Computed values

## strontium nickel tungstate in P4/mbm, No. 127
SCAN results
spin polarization P close to the Fermi level: 56.27 %
max. atomic spin moment m_s: 1.480 μ_B
measured: Sr2NiWO6 (I4/m): ordered moment = 1.9 μB (for Ni, give or take 0.2, at 1.5 K, by neutron diffraction, on a powder)

## TiNbCo4 in F-43m, No. 216
PBEsol results
spin polarization P close to the Fermi level: -1.28 %

## Ba2CuMoSe6 in I4/m, No. 87
PBEsol results
spin polarization P close to the Fermi level: 81.12 %
max. atomic spin moment m_s: 1.064 μ_B

## WReS2Se2 in P-6m2, at 6 GPa
PBEsol results
spin polarization P close to the Fermi level: 12.45 %
max. atomic spin moment m_s: 0.148 μ_B